Simulation summary

RbNaZn2Sb2 in P-3m1 by hybrid DFT (HSE06) -> calculated min. direct gap 1.375 eV
Ca2Ge in Fm-3m by hybrid DFT (HSE06) (remark: without LO-TO splitting) -> ω_max(Γ) 193 cm⁻¹
2H-WS2 in P63/mmc, +1% biaxial strain in the (0001) plane by DD-r2SCANH -> calculated band gap Eg 1.4 eV [experiment: unstrained WS2 (2H, P63/mmc): band gap 1.4 eV (bulk, indirect)]
IrGe in P2_13 by DFT (LDA) -> formation energy from the elements -0.2 eV per atom [experiment: IrGe (Pnma): formation enthalpy -66.2 kJ/mol (by direct synthesis calorimetry)]
MgCd2ZnSO3 in Pm, -0.8% uniaxial strain along [010] by SevenNet-0 (machine-learned potential) -> minimum optical phonon frequency ω_min at the Γ point (imaginary modes negative) 57.13 cm⁻¹
Zn2CdHgS3Se in Pm, under biaxial strain of +2.4% in the (001) plane, other dimensions fixed by Stillinger-Weber (force field) -> minimum optical phonon frequency ω_min at the Γ point (imaginary modes negative) 66.07 cm⁻¹
Li4HfS4 in I-42m by DFT (r2SCAN) -> formation energy from the elements -1.5 eV per atom
AgLaYAl in F-43m by rev-vdW-DF2 -> electronic DOS in a window of about ±0.2 eV centered on the Fermi energy 1.023 states/eV per atom, mean Fermi velocity ⟨vF⟩ 2.034 10⁵ m/s
LaYPtZn in Amm2 by DFT-PBEsol -> formation energy from the elements -0.7 eV per atom
Ti2VBi in P4/mmm by hybrid DFT (HSE06) -> minimum optical phonon frequency ω_min at the Γ point (imaginary modes negative) 138.3 cm⁻¹
BaFeSO6 in P312 by TASK -> magnetic moment 0.2 μB per atom
VAu3 in Pm-3m by DFT-PBEsol -> single-crystal elastic constant C12 155.3 GPa, single-crystal elastic constant C44 41.81 GPa, max. atomic spin moment ms 2.633 μB, polycrystalline Poisson's ratio ν (Hill average) 0.430, polycrystalline longitudinal sound velocity 3.473 km s⁻¹, aggregate shear-wave velocity VS 1.217 km s⁻¹
TiSi3O8 in C2/m by DFT (r2SCAN) -> Hill-averaged shear modulus GH 185.9 GPa, E_VRH 459.6 GPa, polycrystalline Poisson's ratio ν (Hill average) 0.236, polycrystalline longitudinal sound velocity 11.23 km s⁻¹, aggregate shear-wave velocity VS 6.599 km s⁻¹
ordered Mg0.25Cd0.75O in Cmmm by DFT-PBEsol -> formation energy from the elements -1.4 eV per atom
BaRh2Mg3 in P6/mmm by hybrid DFT (HSE06) -> formation energy from the elements -0.4 eV per atom
BeMg4Se5 in I-4, in the unit cell of BeCd4Se5 by DD-r2SCANH -> calculated band gap Eg 4.3 eV
CaHgO2 in R-3m, +4.5% uniaxial strain parallel to [11-20] by DD-r2SCANH -> calculated band gap Eg 4.8 eV
Ti2Au3 in P4/nmm by DFT (r2SCAN) -> formation energy from the elements -0.5 eV per atom
Sn2Ge9Pb in P3m1 by SevenNet-0 (machine-learned potential) -> compression modulus 41 GPa
YAgS2 in C2, on the lattice of ScAgS2 by DFT (r2SCAN) -> mean nearest-neighbour (NN) spacing 2.545 Å, avg. NN distance at the Y site (6 neighbors) 2.666 Å
wurtzite GaP in P63mc, +0.75% biaxial strain in the (10-10) plane by r2SCAN+D3(BJ)-ATM -> static relative permittivity 11 [experiment: unstrained GaP (zincblende, F-43m): static permittivity 11.1 (300 K)]
WRu3Ga2 in P4/mmm by DFT-PBEsol -> electronic DOS in a window of about ±0.4 eV centered on the Fermi energy 0.581 states/eV per atom, highest Gamma-point phonon wavenumber of the calculated cell 258.0 cm⁻¹
K2YO6I in Fm-3m, biaxial ε∥ = +2%, (001) plane by DFT (LDA) -> strain energy Es 10.39 meV atom⁻¹, average of the two in-plane principal stresses (tension taken as positive) 5.708 GPa
Hg3Zn2S4Te in R3m by PET-MAD-S 1.6 (machine-learned potential) -> minimum optical phonon frequency ω_min at the Γ point (imaginary modes negative) 19.60 cm⁻¹
tetragonal YNbO4 by DFT-PBEsol -> atomic volume 12 A^3/atom [experiment: YNbO4 (C2/c): volume 12.22 Å³/atom (diffraction)]
ordered Na1.75Li0.25O in P-43m by mBJ -> CBM effective mass 0.56 mₑ
ordered Sn0.4Ge0.2Si0.4 in R-3m, biaxial ε∥ = -1.6%, (0001) plane by DFT (LDA) -> atomic volume 25 A^3/atom
Mg4PbSiO8 in P3m1 by PET-OMAD-S+D3(BJ) (machine-learned potential) -> minimum optical phonon frequency ω_min at the Γ point (imaginary modes negative) -45.23 cm⁻¹
Ag2CdSiO4 in I-42m by r2SCAN+rVV10 -> CBM effective mass 0.29 mₑ
Mg2MnHgTe4 in P3m1 by DFT-PBEsol (remark: not the ground state; doubtful: the gap is so narrow that the bands may be inverted) -> mh* (harmonic average over directions) 0.248 mₑ
K5AgO2S in P4/mmm, on the lattice of K5AuO2S by hybrid DFT (HSE06) (remark: without LO-TO splitting) -> ω_max(Γ) 554 cm⁻¹
V2WRu in Fm-3m, under an applied pressure of 3 GPa by SG4 -> minimum optical phonon frequency ω_min at the Γ point (imaginary modes negative) 211.1 cm⁻¹